PdCdF6 (R-3): theory against experiment

Lattice constant a: calculated: DFT (r2SCAN) 5.087 Å; DFT-PBEsol 5.111 Å | lab: 5.08 Å (powder)